Computed values

Within hybrid DFT (HSE06), tetragonal HfSnO4 (P-4m2, no. 115) is found to have a calculated smallest direct gap of 3.402 eV. CaO was studied in DFT (PBEsol), where its calculated smallest direct gap equals 3.909 eV. As measured, it has a smallest direct gap of 6.88 eV (NaCl type, single crystal, 2 K, direct gap at X point). Within HSE06@PBE, triclinic Zr7P4O8 (P-1, no. 2) (+1.5% strain along the [010] axis, no transverse cell relaxation) is found to have a calculated smallest direct gap of 1.661 eV. monoclinic ordered Ge0.25Si0.75 (Cm, no. 8) was studied in PBE0, where its calculated smallest direct gap equals 1.655 eV. Cd2HgTe3 (I-4m2) (-0.8% biaxial strain in the (001) plane) was studied in HSE06@PBE (remark: doubtful: the k-mesh, or the interpolation on it, may be too coarse), where its calculated smallest direct gap equals 0.927 eV. Within DFT (PBE), cubic NaBaHfBiO6 (F-43m, no. 216) is found to have a calculated smallest direct gap of 1.230 eV. Within SCAN, rhombohedral CsMgCl3 (R-3m, no. 166) is found to have a calculated smallest direct gap of 6.116 eV. Experiment gives CsMgCl3 (P63/mmc) a band gap of 8.5 eV. Within DFT (PBE), SrSnZr2O6 (P4/mmm) (at 4 GPa) is found to have a calculated smallest direct gap of 2.843 eV. trigonal WSSe (P-3m1, no. 164) was studied in GFN1-xTB (tight binding), where its calculated smallest direct gap equals 1.310 eV. Experiment gives WSSe (alloy, P63/mmc) an optical gap of 1.77 eV (1 layer, micro-photoluminescence peak). Within DFT (PBE), monoclinic CaTlAlN2 (Cm, no. 8) is found to have a calculated smallest direct gap of 1.446 eV. monoclinic W3MoS4Se4 (Pm, no. 6) (+1.5% strain along the [010] axis, no transverse cell relaxation) was studied in HSE06@PBE, where its calculated smallest direct gap equals 1.719 eV. Within DFT (LDA), In4Ga3AlN8 (P3m1) (remark: doubtful: the gap is so narrow that the bands may be crossed or inverted) is found to have a calculated smallest direct gap of 0.065 eV. Within hybrid DFT (HSE06), tetragonal LiBiHf2O6 (P4/mmm, no. 123) (keeping the LiBiTi2O6 lattice) is found to have a calculated smallest direct gap of 4.111 eV. Within HSE06@PBE, a 2D slab of Bi3SbTe6 (uniaxial strain εxx = +1.2%, x ∥ shortest lattice vector) is found to have a calculated smallest direct gap of 1.587 eV. WMoO6 (P21) was studied in PBE0@PBE, where its calculated smallest direct gap equals 3.630 eV. Within r²SCAN+rVV10, Pb2BiTaO6 (Pmm2) (at 3 GPa) is found to have a calculated smallest direct gap of 1.500 eV. trigonal In2GaP3 (P3m1, no. 156) (strained +2.4% in shear between [1-100] and [11-20]) was studied in GW (G0W0@PBE), where its calculated smallest direct gap equals 1.075 eV. rhombohedral Ga6AlP3As4 (R3m, no. 160) ((0001) plane strained biaxially by +2%, remaining dimensions unchanged) was studied in DFT (PBEsol), where its calculated smallest direct gap equals 0.707 eV. Within WC, a 2D slab of GeTe is found to have a calculated smallest direct gap of 0.755 eV. monoclinic Be3CdO4 (Pm, no. 6) (+1.5% biaxial strain parallel to (001)) was studied in DFT (PBEsol), where its calculated smallest direct gap equals 1.785 eV. Within HSEsol, Na4TiP2O9 (Cmme) (-1% uniaxial strain along [001]) is found to have a calculated smallest direct gap of 4.554 eV. Within DFT (r2SCAN), trigonal Cd6SeSTe4 (P3, no. 143) (uniaxial strain ε = +2.4% along [1-100]) is found to have a calculated smallest direct gap of 0.793 eV. Within HSE06@PBE, hexagonal ordered In0.5Ga0.5Se (P63mc, no. 186) (-1% biaxial strain parallel to (0001)) is found to have a calculated smallest direct gap of 1.314 eV. Within hybrid DFT (HSE06), W2Mo2S3Te5 (Pm) (remark: doubtful: the step to a band edge, which was taken from another method's bands, may not hold here) is found to have a calculated smallest direct gap of 0.635 eV. A 2D slab of ZrSSe (in-plane strain: +3%, biaxial) was studied in PBEsol+SOC, where its calculated smallest direct gap equals 1.181 eV. monoclinic GeSi2N4 (Cc, no. 9) (uniaxial strain ε = -0.8% along [010]) was studied in HSE06@PBE, where its calculated smallest direct gap equals 4.916 eV. A sheet of Ga2TeSe (+2% uniaxial strain in its plane, at right angles to a shortest lattice vector, other dimensions held) was studied in HSE06@PBE, where its calculated smallest direct gap equals 1.849 eV. In2Ga4P5As (Cm) (-1.2% uniaxial strain along [100]) was studied in revPBE, where its calculated smallest direct gap equals 0.857 eV. Within revPBE+D3(BJ), hexagonal Rb2Te (P63/mmc, no. 194) (4.5 GPa) is found to have a calculated smallest direct gap of 2.166 eV. Within PBEsol+D3(BJ), Cd2Zn6S7Se (Cm) is found to have a calculated smallest direct gap of 1.689 eV. SnTe (Fm-3m) (on the lattice of GeTe) was studied in PBE+SOC, where its calculated smallest direct gap equals 0.266 eV. Experimentally, unstrained SnTe (Fm-3m) has a band gap of 0.3 eV (0 K). Within DFT (LDA), Sn2AlTaO6 (P4/mmm) is found to have a calculated smallest direct gap of 0.947 eV.